First-principles data

MACE-MPA-0 (machine-learned potential) run on magnesium germanium arsenide [I-42d], under 1.5 GPa pressure finished: average volume per atom = 25 Å3/atom
MACE-MPA-0 (machine-learned potential) run on Nb2MoRu4Rh [P4/mmm] finished: average volume per atom = 15 Å3/atom
HSE run on Co3SiAl2 [P4/mmm] finished: average volume per atom = 11 Å3/atom
rVV10 run on As2OSeS [P1] finished: average volume per atom = 22 Å3/atom
PET-OMat-S (machine-learned potential) run on Sc2YGaN4 [C2/m] finished: average volume per atom = 12 Å3/atom
r²SCAN run on YZrInGa [P4mm] finished: average volume per atom = 22 Å3/atom
PET-OMAD-S (machine-learned potential) run on indium arsenide [P4_2/mnm] finished: average volume per atom = 30 Å3/atom [experiment: InAs (F-43m): volume 27.79 Å³/atom (diffraction)]
GGA-PBEsol run on MnGa [P2_13] finished: average volume per atom = 13 Å3/atom